Computed values

crystal & symmetry & case & measured & theory & remark & result \\
\hline
PtSnS$_{2}$Se$_{2}$ & C2/m & uniaxial ε_[001] = +1.6%, ε$_{⊥}$ = 0 & - & PET-MAD-S 1.6+D3(BJ) (machine-learned potential) & - & energy difference ΔE with respect to the unstrained lattice 2.463 meV per atom; σ (uniaxial, tension positive) 2.095 GPa \\
Co3Ge & Pm-3m & - & - & r²SCAN+SOC & - & DOS within ~0.2 eV of E$_{F}$ 1.447 states/eV per atom; maximum spin magnetic moment on a single atom 1.679 μB; magnitude of the largest atomic orbital magnetic moment 0.103 μB \\
Na$_{3}$Fr$_{2}$Cl$_{5}$ & C2/m & - & - & r²SCAN+D3(BJ)-ATM & - & relative permittivity ε$_{r}$ (electronic contribution, averaged over directions) 2.464; direction-averaged n(0) 1.570 \\
LuMg5Pd3Zn3 & Imm2 & - & - & WC & - & DOS within ~0.4 eV of E$_{F}$ 0.369 states/eV per atom \\
carbon dioxide & Cc & - & - & RPA@r²SCAN & - & heat of formation -0.85 eV per atom \\
Pt3Au & P4/mmm & - & - & HSE06 hybrid DFT & - & heat of formation 0.04 eV per atom \\
Y$_{2}$LaNO$_{2}$ & P$\bar{3}$m1 & in the LaSc$_{2}$NO$_{2}$ lattice & - & HSE06 hybrid DFT & - & theoretical band-gap energy 0.00 eV \\
CuSiTe$_{3}$ & R$\bar{3}$ & - & - & r²SCAN+D3(BJ) & - & heat of formation 0.03 eV per atom \\
PdV & P4/nmm & - & - & DFT-LDA & - & DOS within ~0.2 eV of E$_{F}$ 0.980 states/eV per atom \\
Ca$_{4}$NPSe & Cmcm & - & - & r²SCAN+D4 & - & reciprocal of the direction-averaged inverse hole effective mass 0.394 m_e \\
CsRbCu2BrCl3 & Cm & - & - & HSE06 hybrid DFT & - & minimum optical phonon frequency ω$_{min}$ at the Γ point (imaginary modes negative) 29.01 cm^-1 \\
indium vanadate-V & - & +1.5% equibiaxial strain in (001) & unstrained InVO4 (Cmcm): highest zone-centre phonon = 918 cm⁻¹ (Raman) & DFT (PBEsol) & without LO-TO splitting & top zone-centre optical mode 788 cm^-1 \\